In the lab, CuS (P63/mmc) shows a formation enthalpy of -53.1 kJ/mol (298 K). Within PBEsol, covellite copper(II) sulphide (remark: doubtful: it includes the strain energy of another functional's geometry) is found to have a formation energy of -0.22 eV per atom.
Within MACE-MPA-0 (machine-learned potential), a Sc dopant on a vanadium site in Zr$_{3}$VC$_{4}$ (space group Pm$\bar{3}$m, No. 221) (1 out of 4) is found to have a substitution energy of -1.53 eV.
GeSi9 (space group Cm) was studied in LDA, where its formation energy equals 0.00 eV per atom.
A neutral Sb vacancy (site 1 of 2) in AuAlSb4O12 (space group P2/m) (36-atom supercell, referenced to the pure elements) was studied in PBE (remark: doubtful), where its formation energy equals 5.04 eV.
Experiment gives Al (fcc, Fm-3m) a mean surface energy of 1.169 J/m² (polycrystal, ultrasonic measurement). A (0 0 1) slab of alpha-aluminium (10.0 Å thin film) was studied in r²SCAN+D4, where its surface energy equals 1.20 J/m².
ZnGeAsP (space group I212121) was studied in r2SCAN, where its energy of mixing from ZnGeAs2 and ZnGeP2 in the I-42d structure equals 7.463 meV/atom.
MnReS4 (space group P-1) was studied in PBE (remark: doubtful: it includes the strain energy of another functional's geometry), where its formation energy equals -0.53 eV per atom.
Within PBE, Al$_{6}$P$_{3}$SbAs$_{2}$ (space group C2, No. 5) is found to have a volume of 23.1 Å³ per atom.
Within PBE, a Cd dopant on a Zn site (next to 1 Se and 3 Te) in Zn$_{2}$SeTe (space group R3m, No. 160) (1 out of 14) is found to have a lattice constant a of 4.241 Å, a lattice constant c of 20.77 Å, a mean distance from the doped site to its 4 nearest neighbours of 2.748 Å and a change in volume per atom of 1.554 %.
Within r²SCAN+SOC, a neutral N self-interstitial in Zr$_{2}$CN (space group P4/mmm, No. 123) (32 atoms per supercell) is found to have a density of states within about 0.4 eV of the Fermi level of 0.230 states/eV per atom.
Y$_{2}$CH$_{2}$ (space group P$\bar{3}$m1, No. 164) was studied in PBEsol, where its density of states within about 0.4 eV of the Fermi level equals 0.203 states/eV per atom.
Experiment gives GeSe (orthorhombic (GeS-type, Pnma)) an ionisation energy of 5.47 eV (photoemission). Within vdW-DF-C09, a nanosheet of rhombohedral germanium(II) selenide (space group R3m, No. 160) (N = 3 layers) (remark: doubtful) is found to have an ionization energy of 5.15 eV.
LaSn$_{2}$Pb (space group P4/mmm, No. 123) was studied in PBE, where its volume equals 29.0 Å³ per atom.
Within r²SCAN+rVV10, a (1 1 0) slab of PtNi$_{3}$Al$_{4}$ (space group P4/mmm, No. 123) (10.2 Å thin film) (remark: doubtful: it includes the strain energy of another functional's geometry) is found to have a surface energy of 1.82 J/m².
Within PET-MAD-S 1.6 (machine-learned potential), Hg$_{2}$ZnSeTe$_{2}$ (space group I$\bar{4}$m2, No. 119) is found to have a bulk modulus of 44 GPa.
Measurements on MnCoSi (Pnma) find a = 5.835 Å (powder, Guinier X-ray diffraction, on the paper's own axes). orthorhombic MnCoSi (space group Pnma) was studied in PBE, where its lattice constant a equals 5.711 Å, its lattice constant b equals 3.652 Å, its lattice constant c equals 6.863 Å, its density equals 6.587 g/cm³, its mean distance to the nearest neighbour equals 2.343 Å and its shortest distance between two atoms equals 2.259 Å.